Computed values

Q: What does DFT-HSE06 give for sodalite-type Al₆Cd₄O₁₂S?
A: The calculated E_gap is 4.4 eV.

Task: estimate the DFT-HSE06 result for HoLi₃Nd₂S₆ (space group C2/m, No. 12) (remark: 4f levels left out).
Answer: calculated E_gap 2.7 eV

Task: estimate the DFT-HSE06 result for O₉PaRb₃U₂ (space group P3̄m1, No. 164).
Answer: calculated E_gap 3.9 eV

Task: estimate the DFT-r2SCAN result for CuIn₂LaNi (space group P4/nmm, No. 129).
Answer: calculated E_gap 0.0 eV

Q: What does DFT-HSE06 give for Br₆Hg₂KNa (space group R3̄, No. 148)?
A: The calculated E_gap is 3.6 eV.

Q: What does DFT-HSE06 give for B₂Ba₂Mg₂O₁₀Te (space group Cmce, No. 64)?
A: The calculated E_gap is 5.1 eV.

Q: What does DFT-HSE06 give for Cl₄Cs (space group P2₁/c, No. 14)?
A: The calculated E_gap is 3.8 eV.

Q: What does DFT-r2SCAN give for Ni2RhBi4 (space group C2/m)?
A: The calculated E_gap is 0.0 eV.

Task: estimate the DFT-r2SCAN result for Ag₄GaZn (space group Pmm2, No. 25).
Answer: calculated E_gap 0.0 eV

Task: estimate the DFT-HSE06 result for AuBaGdSe₃ (space group Cmcm, No. 63).
Answer: calculated E_gap 1.9 eV

Q: What does DFT-HSE06 give for BaCo₂N₄Sr₄ (space group P4/ncc, No. 130)?
A: The calculated E_gap is 1.2 eV.

Q: What does r²SCAN+rVV10 give for Cs2BH4 (space group P21/m)?
A: The calculated E_gap is 0.0 eV.

Task: estimate the DFT-r2SCAN result for Pd₂Pt₉Zn (space group P4/mmm, No. 123).
Answer: calculated E_gap 0.0 eV

Q: What does DFT-HSE06 give for KBS2O8 (space group P4/ncc)?
A: The calculated E_gap is 8.5 eV.

Task: estimate the DFT-HSE06 result for BiBr₂O₂Pm (space group P4mm, No. 99) (remark: 4f levels left out).
Answer: calculated E_gap 3.2 eV

Q: What does DFT-HSE06 give for SrTeO₃·H₂O (space group P2₁/c, No. 14)?
A: The calculated E_gap is 5.2 eV.

Q: What does DFT-HSE06 give for Br₃Cs₂F₂Rb₃ (space group I4/mmm, No. 139)?
A: The calculated E_gap is 5.2 eV.

Task: estimate the DFT-r2SCAN result for S₃Sc₂Sr (space group P3̄m1, No. 164).
Answer: calculated E_gap 0.0 eV

Q: What does DFT-r2SCAN give for Au₈CuIn₂ (space group C2/m, No. 12)?
A: The calculated E_gap is 0.0 eV.

Q: What does DFT-HSE06 give for YInO3 (space group P63/mmc)?
A: The calculated E_gap is 3.6 eV.
As measured, YInO3 (P63cm) has a band gap of 3.8 eV (powder, diffuse reflectance edge).

Q: What does DFT-HSE06 give for LiTlNbCl6 (space group P-31c)?
A: The calculated E_gap is 1.5 eV.

Task: estimate the DFT-HSE06 result for Br₆Na₂Te (space group R3̄, No. 148).
Answer: calculated E_gap 3.2 eV

Q: What does DFT-HSE06 give for As₃Ga₂In (space group Cc, No. 9)?
A: The calculated E_gap is 1.0 eV.

Task: estimate the DFT-HSE06 result for Li4HgSb2 (space group R-3m).
Answer: calculated E_gap 1.0 eV